cubic AgNiCu₂ (space group F4̄3m, #216) by EAM (force field) => lowest zone-center optical phonon frequency (negative if imaginary) 158.6 1/cm
monoclinic Ag₈LuKSb₄ (space group C2/m, #12) by PET-OMAD-S (machine-learned potential) => lowest zone-center optical phonon frequency (negative if imaginary) 35.78 1/cm
cubic thallium monoselenide (space group F4̄3m, #216) by DFT (LDA) => formation energy from the elements -0.1 eV per atom; vs measured: TlSe (α, I4/mcm): formation enthalpy = -61 kJ/mol (298.15 K, electrochemical cell)
Ta3Re7 (space group P3m1), at 4 GPa by DFT (LDA) => density of states N(E) averaged over approximately E_F ± 0.2 eV 0.921 states/eV per atom
NbZrTi2O8 (space group I-4m2) by PW91 (remark: doubtful: it includes the strain energy of another functional's geometry) => formation energy from the elements -2.9 eV per atom
rhombohedral SnTi₂MnO₆ (space group R3, #146), ε_biax = +2% in the (0001) plane by DFT (LDA) => net magnetization 0.5 Bohr magnetons per atom
trigonal SnSi₅ (space group P3m1, #156) by WC (remark: doubtful: so small a gap may close between the k-points) => theoretical band gap 0.0 eV
ReMoS₄, 2D sheet, in-plane strain: -0.75%, biaxial by DFT-PBE => work function φ 4.5 eV
orthorhombic Sn₂PbBaO₆ (space group Amm2, #38), +1% biaxial strain in (001), no Poisson relaxation by PBE+D3(BJ) => theoretical E_g (direct) 1.612 eV
trigonal titanium(IV) sulfide (space group P3̄m1, #164), uniaxial strain ε = -1.2% along [11̄00] by PBE+D3(BJ) => volume 18 Å^3/atom; vs measured: unstrained TiS2 (P-3m1): volume = 18.96 Å³/atom (diffraction)
cubic aluminium antimonide (space group F4̄3m, #216), uniaxial strain ε = -2.4% along [110] by DFT (LDA) => theoretical E_g (direct) 1.262 eV; vs measured: unstrained AlSb (zincblende, F-43m): smallest direct gap = 2.3 eV (0 K, at zone centre)
hexagonal NiAgLa (space group P6̄m2, #187) by vdW-DF => formation energy from the elements -0.3 eV per atom
monoclinic Al₂Ga₃YN₆ (space group Cm, #8) by PET-OMAD-S (machine-learned potential) (remark: without LO-TO splitting) => maximum zone-center phonon frequency (no LO-TO splitting) 744 1/cm
orthorhombic indium oxide bromide (space group Fddd, #70) by DFT-PBE => volume 19 Å^3/atom
Zr4CoNi3Si4 (space group Pm), on the lattice of Ti4CoNi3Si4 by DFT-PBE => mean nearest-neighbour (NN) spacing 2.381 Å, average distance from the Zr site to its 11 nearest neighbors 2.733 Å
tetragonal potassium cobalt trifluoride (space group P4/mmm, #123), under uniaxial strain of +1.6% in the [110] direction, other dimensions fixed by DFT-PBEsol (remark: doubtful) => density of states N(E) averaged over approximately E_F ± 0.4 eV 0.667 states/eV per atom
TaWSe4, sheet, on the lattice of TaWS4 by DFT (LDA) => density of states N(E) averaged over approximately E_F ± 0.2 eV 0.663 states/eV per atom
CuGaSiO4 (space group Cc), +3% biaxial strain in the (001) plane by optB88-vdW => effective mass of electrons 1.46 m_0
Ni2GeO4 (space group Fd-3m), -0.8% biaxial strain in the (001) plane by DFT-PBEsol => reciprocal of the direction-averaged inverse hole effective mass 1.643 m_0, largest local spin magnetic moment μ_spin 1.537 μ_B, strain energy per atom 1.318 meV/atom, mean biaxial stress (tension positive) -2.453 GPa; vs measured: unstrained Ni2GeO4 (spinel, Fd-3m): ordered moment = 2.2 μB (for Ni, neutron diffraction)
NbWO4 (space group Cmmm), -0.8% biaxial strain in the (100) plane by DFT (LDA) => density of states N(E) averaged over approximately E_F ± 0.2 eV 0.456 states/eV per atom, strain energy per atom 3.457 meV/atom, mean biaxial stress (tension positive) -5.837 GPa
rhombohedral Nb₂CN (space group R3̄m, #166) by DFT-PBEsol => volume 11 Å^3/atom
rhabdophane-type lanthanum orthophosphate by PET-OMat-S (machine-learned potential) => volume 17 Å^3/atom; vs measured: LaPO4 (P21/c): volume = 12.66 Å³/atom (diffraction)
BaPbTi2O6 (space group I4mm), +1% biaxial strain in the (110) plane by DFT-PBE => static dielectric constant 40
t-zirconium oxide, ε_biax = -1.2% in the (001) plane by CHGNet 0.3.0 (machine-learned potential) => lowest zone-center optical phonon frequency (negative if imaginary) 61.64 1/cm
hexagonal indium(II) telluride (space group P6̄m2, #187), ε_biax = +0.75% in the (0001) plane by DFT (r2SCAN) => theoretical band gap 0.5 eV; vs measured: unstrained InTe (I4/mcm): band gap = 0.22 eV (polycrystal, optical absorption)
cubic CuRu (space group Pm3̄m, #221) by DFT-PBEsol => bulk elastic modulus 247 GPa
rhombohedral ordered Ga₀.₅Al₀.₅Sb (space group R3m, #160) by MACE-MPA-0 (machine-learned potential) => volume 30 Å^3/atom
tetragonal chromium monophosphide (space group I4/mmm, #139) by DFT (LDA) => density of states N(E) averaged over approximately E_F ± 0.4 eV 0.837 states/eV per atom, largest local spin magnetic moment μ_spin 1.737 μ_B
hexagonal Zn₂PI (space group P6̄m2, #187) by DFT-PBEsol (remark: without LO-TO splitting) => maximum zone-center phonon frequency (no LO-TO splitting) 224 1/cm
MgLu4Pd2Zn (space group R-3m) by WC (remark: doubtful: it includes the strain energy of another functional's geometry) => formation energy from the elements -0.5 eV per atom
rhombohedral yttrium orthoscandate (space group R3̄c, #167) by DFT (r2SCAN) => lowest zone-center optical phonon frequency (negative if imaginary) -172.6 1/cm
Pt2Ti2GeSi3 (space group Pm) by PET-OMat-S (machine-learned potential) => formation energy from the elements -0.5 eV per atom